First-principles data

When a bismuth dopant on a vanadium site (Bi(V)) in Hf₂TiV₂S₁₀ (P-3m1, #164) (sublattice concentration 1/6) is calculated with rVV10, the total magnetic moment per cell is 3.987 μ_B.
We ran HISS on a (100) slab of CaTiN₂ (Pmmn, #59) (slab thickness = 5.4 Å) and found that its calculated minimum direct band gap is 3.127 eV.
When neutral hydrogen at an interstitial site (Hᵢ) in SrPb₂SnTe₄ (P4/mmm, #123) (32 atoms per supercell) is calculated with DFT-PBEsol, the calculated E_gap (HOMO-LUMO) is 0.000 eV.
When a selenium dopant on a phosphorus site (SeP) in Ti₄P₃ (I-43d, #220) (sublattice concentration 1/12) is calculated with r2SCAN+SOC, the ΔE_sub is 0.77 eV.
When Sn₅Ge₃P₈ (Cm, #8) is calculated with PET-OMat-S (machine-learned potential) (remark: doubtful: it includes the strain energy of another functional's geometry), the mixing energy relative to GeP and SnP in the R-3m structure is 21.15 meV per atom.
We ran hybrid DFT (HSE06) on a scandium dopant on a vanadium site (Sc(V)) in zircon-type YVO₄ (sublattice concentration 1/6) (remark: doubtful: it includes the strain energy of another functional's geometry) and found that its ΔE_sub is 5.44 eV.
We ran vdW-DF3-opt2 on a neutral vacancy on the selenium sublattice (VSe) (site 6 of 6) in Hf₃ZrS₂Se₆ (P3m1, #156) (pure-element reservoirs, 36-atom supercell) (remark: doubtful: it includes the strain energy of another functional's geometry) and found that its defect formation energy is 3.10 eV.
We ran hybrid DFT (HSE06) on a (001)-oriented slab of LaBiO₄ (roughly 10 angstroms thick, using the ordered phase's crystallographic axes, outermost oxygen atoms replaced by selenium) and found that its electron affinity (EA) is 5.34 eV.
We ran DFT (r2SCAN) on CdZnHg2STe3 (Amm2) (remark: doubtful: the gap is so narrow that the bands may be inverted) and found that its electron band mass is 0.04 mₑ.
We ran M06-HF on La2YScO6 (Pm) and found that its calculated largest gap near E_F is 11.97 eV and its calculated E_gap (HOMO-LUMO) is 11.97 eV.
When a neutral vacancy on the carbon sublattice (VC) (next to 6 Nb) in Ti₂WNb₂C₅ (R3m, #160) (pure-element reservoirs, 40-atom supercell) is calculated with r2SCAN+SOC (remark: doubtful: it includes the strain energy of another functional's geometry), the defect formation energy is 0.38 eV.
We ran OFR2 on a manganese dopant on a tin site (MnSn) in chalcopyrite ZnSnAs₂ (I-42d, #122) (sublattice concentration 1/10) (remark: doubtful: it includes the strain energy of another functional's geometry) and found that its ΔE_sub is 0.92 eV.
We ran r2SCAN+D3(BJ)-ATM on a palladium dopant on a silicon site (PdSi) in C40 WSi₂ (sublattice concentration 1/18) and found that its ΔE_sub is 0.47 eV.
When an arsenic dopant on a selenium site (AsSe) (site 1 of 3) in Be₂ZnSe₃ (Cc, #9) (sublattice concentration 1/18) is calculated with DFT-PBEsol (remark: doubtful), the total magnetic moment per cell is 0.446 μ_B and the largest local spin magnetic moment μ_spin is 0.091 μ_B.
We ran MACE-MPA-0 (machine-learned potential) on MgPt4Ni3Pd (Fmm2) and found that its transverse acoustic velocity v_T in polycrystalline form is 2.283 km/s and its elastic-constant Debye temperature T_D is 314.6 K.
When a freestanding sheet of In₂Si₂Te₅S is calculated with DFT-PBEsol (remark: doubtful), the valence band maximum below the vacuum level is 5.24 eV.
When MgSeO4 (I-4) is calculated with DFT (LDA), the frequency of the lowest Γ-point optical mode (negative values denote imaginary frequencies) is 98.60 1/cm.
We ran DFT-PBEsol on a (110) film of MnFe2PdNi2 (about 7 Å thick (on the ordered crystal's own axes)) and found that its total magnetic moment per atom is 1.85 μB per atom.
When the (101) surface of Ti3ZnAl2 (P4/mmm) (10.8 Å film) is calculated with DFT-PBEsol, the WF is 3.95 eV.
When a gold dopant on a copper site (AuCu) (site 2 of 3) in MoCu₅ (P4/mmm, #123) (sublattice concentration 1/45) is calculated with DFT-PBEsol (remark: doubtful), the DOS near E_F (about ±0.4 eV) is 0.473 states/eV per atom.
When HfCrP (P-62m, #189) is calculated with DFT-PBEsol, the B_0 is 216 GPa.
When a neutral vacancy on the strontium sublattice (VSr) in SrAuO₂ (C2/m, #12) (pure-element reservoirs, 24-atom supercell) is calculated with DFT-PBEsol, the defect formation energy is 7.38 eV.
When Tl₂CdGeSe₄ (I-42m, #121) is calculated with DFT (LDA), the calculated electronic band gap is 0.56 eV. Experimentally, it has a band gap of 1.52 eV (polycrystal, 300 K, optical absorption).
When a (100) slab of YCo₂Ga₂ (I4/mmm, #139) (slab thickness = 8.0 Å) is calculated with hybrid DFT (HSE06), the DOS near E_F (about ±0.2 eV) is 0.528 states/eV per atom.
We ran DFT (LDA) on SrPd2Sb (Pnma) (remark: doubtful: it includes the strain energy of another functional's geometry) and found that its formation energy is -0.77 eV per atom.
We ran hybrid DFT (HSE06) on a (100) slab of LiMgCl₂Br (P2₁/m, #11) (slab thickness = 12.5 Å) and found that its surface energy is 0.19 J/m².
We ran DFT-PBEsol on a zinc dopant on an aluminum site (ZnAl) (site 1 of 2) in Sc₄Al₃N₇ (C2/m, #12) (sublattice concentration 1/9) and found that its calculated largest gap near E_F is 0.772 eV and its calculated E_gap (HOMO-LUMO) is 0.000 eV.
When the (11-20) surface of AuCu5Sn6 (P-31m) (10.8 Å film) is calculated with DFT (r2SCAN), the surface energy is 0.82 J/m².
When a neutral nickel-on-yttrium antisite (NiY) (site 1 of 2) in YNiP (P6₃/mmc, #194) (pure-element reservoirs, 36-atom supercell) is calculated with MACE-MPA-0 (machine-learned potential), the defect formation energy is 3.83 eV.
We ran HISS on a (11-20) slab of ScTe (P6₃/mmc, #194) (slab thickness = 10.2 Å) and found that its calculated electronic band gap is 0.00 eV.
We ran DFT (LDA) on the (100) surface of Cs3Ag2Cl3Br2 (I4/mmm) (5.1 Å film) and found that its valence band maximum below the vacuum level is 5.52 eV.
When La2SnI2 (P-3m1) is calculated with rVV10, the average volume per atom is 40.7 Å³/atom.